Simulation summary

When SnHf₂N MAX phase is calculated with DFT-r2SCAN, the cell volume per atom is 17 Å3/atom.
When delafossite CoCuO₂ is calculated with r²SCANh, the cell volume per atom is 10 Å3/atom. When CoCuO2 (R-3m) is measured, the volume is 10.05 Å³/atom (diffraction).
When Na4NiO3 (P21/c) is calculated with r²SCAN+U, the cell volume per atom is 14 Å3/atom.
When Ba2Fe4OS5 (P21) is calculated with DFT-r2SCAN, the cell volume per atom is 22 Å3/atom.
When tetragonal Sn₂InY (#123) is calculated with DFT-PBEsol, the cell volume per atom is 25 Å3/atom.
When orthorhombic HfRaTe₃ (#62) is calculated with r²SCAN+rVV10, the cell volume per atom is 35 Å3/atom.
We ran DFT-r2SCAN on orthorhombic Ag₃Y₂CsTe₅ (#63) and found that its cell volume per atom is 32 Å3/atom.
We ran r²SCAN+rVV10 on orthorhombic Al₂MgSiP₄ (#31) and found that its cell volume per atom is 21 Å3/atom.